Formula; Space group; Case; Theory; Remark; Result; experiment
W7Mo; #166; -; LDA (VWN); -; density of electronic states g(E) within roughly 0.4 eV on either side of the Fermi level 0.575 states/eV per atom; -
SrGeN2; #14; (001) surface, slab thickness = 5.2 Å; HSE06; -; calculated Eg 2.3 eV; -
SbSe; C2/m; sheet, 1 layer; TM; doubtful: it includes the strain energy of another functional's geometry; heat of formation -0.1 eV/atom; -
Cu2CdSiSe4; #31; substitutional B on the Si site, site fraction 1/4; PET-OMAD-S (machine-learned potential); -; substitutional energy 1.0 eV; -
La2LuScO6; #156; (11-20) surface, slab thickness = 3.7 Å; SOGGA; doubtful: it includes the strain energy of another functional's geometry; specific surface energy 0.7 J m⁻²; -
LiO; P42/mnm; neutral H interstitial, 32-atom cell, Li-rich; PBEsol; -; E_f -0.9 eV; -
KLuO2; R-3m; (11-20) surface, 6.7 Å film; HSE06; -; specific surface energy 1.1 J m⁻²; -
wurtzite-derived MgGeN2; -; -; HSE06; -; calculated Eg 4.2 eV; MgGeN2 (Pna21): band gap = 4.28 eV (film, optical transmittance)
Ba3Mg6Pt3Ag2Au; #42; -; r2SCAN; -; calculated Eg 0.0 eV; -
Ga3NPAs; #44; (010) surface, slab thickness = 5.5 Å; SevenNet-0 (machine-learned potential); -; specific surface energy 0.5 J m⁻²; -
W3Mo2S5Se5; #8; freestanding sheet, 2 layers thick; r2SCAN+D3(BJ)-ATM; doubtful; ionization energy 5.2 eV; -
HfNb4C3; P63/mmc; -; PET-MAD-S 1.6 (machine-learned potential); -; heat of formation -0.6 eV/atom; -
HfTaSi; #129; -; WC; -; calculated Eg 0.0 eV; -
HfV3C4; #166; -; PBEsol; -; bulk elastic modulus 301 GPa; -
Pd8CuSi2; Immm; -; PET-MAD-S 1.6 (machine-learned potential); without LO-TO splitting; highest-frequency Γ mode without LO–TO splitting 291 cm^-1; -
Fr4SbAs5; #8; -; HSE06; -; "directionally averaged hole effective mass (harmonic mean) 0.588 m₀; energy relative to the composition-weighted average of Fr2Sb3 and Fr2As3 in their Fmmm forms 9.223 meV atom⁻¹"; -
VMnRuZn; #216; (110) surface, slab thickness = 8.3 Å; r2SCAN+rVV10; doubtful; specific surface energy 2.2 J m⁻²; -
Mn4GaAl3; Pmmm; -; r2SCAN; -; "cell length a 3.688 Å; b-axis lattice constant 3.816 Å; c 7.641 Å"; -
Sn2S3Te; P3m1; Bi substituting for Te, 1 in 4; rev-vdW-DF2; -; substitutional energy -0.3 eV; -
CaPdAu; #12; substitutional Cd on the Au site, site fraction 1/12; PET-OMat-S (machine-learned potential); -; substitutional energy 0.5 eV; -
CaTi2Ga4; #139; neutral interstitial Ga, 28-atom supercell; r2SCAN+rVV10; -; density of electronic states g(E) within roughly 0.4 eV on either side of the Fermi level 0.619 states/eV per atom; -
CrWN2; #160; (11-20) surface, slab thickness = 7.1 Å; HSE06; not the ground state; work function Φ 4.3 eV; -
La4GeAsS2; #10; neutral S monovacancy (site 2 of 2), 32-atom cell, chemical potentials of the pure elements; r2SCAN; -; E_f 5.3 eV; -
TiV3Pd8; C2/m; -; PBEsol; doubtful: it relaxed to a cell whose proportions differ from the given one's by over 8%; V/N 14 Å³ per atom; -